First-principles data

- Sr₂HfReO₆ (P6̄2c): r2SCAN largest atomic moment 1.02 μB, magnetisation 0.00 T
- Mn₂OCl₂ (P3̄m1): r2SCAN largest atomic moment 4.25 μB, magnetisation 0.00 T, lead of parallel spins over the best other order -67 meV per magnetic atom
- NaMn₃O₆ (P1): r2SCAN largest atomic moment 3.91 μB, magnetisation 0.53 T, lead of parallel spins over the best other order -23 meV per magnetic atom
- Sr₃Cr₂Ir₂O₁₂ (Pn3̄m): r2SCAN largest atomic moment 2.02 μB, magnetisation 0.00 T
- Li₂WTcO₆ (R3): r2SCAN+U largest atomic moment 1.57 μB, magnetisation 0.00 T, lead of parallel spins over the best other order -55 meV per magnetic atom
- Zr₃MnN (Cmcm): r2SCAN+rVV10 largest atomic moment 3.62 μB, magnetisation 0.00 T, size of the spin polarisation at Fermi level 0.0 %, lead of parallel spins over the best other order -42 meV per magnetic atom
- KMg2N2 (C2/m): r2SCAN largest atomic moment 0.40 μB, magnetisation 0.15 T, size of the spin polarisation at Fermi level 100 %, lead of parallel spins over the best other order 1 meV per magnetic atom
- CrFe4Si3 (Im-3m): PBE largest atomic moment 1.76 μB, magnetisation 0.00 T, lead of parallel spins over the best other order -8 meV per magnetic atom
- BaFe3Ti4O12 (Im-3): r2SCAN+U largest atomic moment 3.45 μB, magnetisation 0.00 T, lead of parallel spins over the best other order -2 meV per magnetic atom
- CsVF3 (P63/mmc): r2SCAN+U largest atomic moment 2.21 μB, magnetisation 0.00 T, lead of parallel spins over the best other order -122 meV per magnetic atom
- Na₂IrO₃ (Immm): r2SCAN largest atomic moment 0.76 μB, magnetisation 0.00 T, size of the spin polarisation at Fermi level 0.0 %, lead of parallel spins over the best other order -43.9 meV per magnetic atom [experiment: Na2IrO3 (C2/m): ordered moment = 0.22 μB (single crystal, for Ir, single-crystal neutron diffraction)]
- KScV3O5 (Pm): r2SCAN+U largest atomic moment 2.22 μB
- Co₂OCl₂ (Fddd): r2SCAN+U largest atomic moment 2.51 μB, magnetisation 0.00 T, lead of parallel spins over the best other order -48.5 meV per magnetic atom
- RbCo4O8 (I4/m): r2SCAN (remark: the magnetic order is undecided) largest atomic moment 0.51 μB, magnetisation 0.00 T, size of the spin polarisation at Fermi level 0.0 %, lead of parallel spins over the best other order -2 meV per magnetic atom
- Sc₃Co₂ZnIn₃ (P6̄): r2SCAN (remark: the magnetic order is undecided) largest atomic moment 1.13 μB, magnetisation 0.05 T, size of the spin polarisation at Fermi level 20 %, lead of parallel spins over the best other order -9 meV per magnetic atom
- Li₃CeAs₂ (P3̄m1): r2SCAN (remark: the magnetic order is undecided) largest atomic moment 1.01 μB, magnetisation 0.00 T